DFT results

r2SCAN meta-GGA gives rhombohedral NbHf4C5 (R-3m) a cell volume per atom of 12.2 Å³/atom. r2SCAN meta-GGA predicts that monoclinic MgNaBO3 (C2/m) has a cell volume per atom of 9.9 Å³/atom. When MgNaBO3 (C2/c) is measured, the volume is 10.02 Å³/atom (295 K, diffraction). r2SCAN meta-GGA predicts that tetragonal Al2Mn (I4/mmm) (spin polarisation off) has a cell volume per atom of 12.9 Å³/atom. r2SCAN meta-GGA gives BaGa4O7 (C2/c) a cell volume per atom of 15.0 Å³/atom.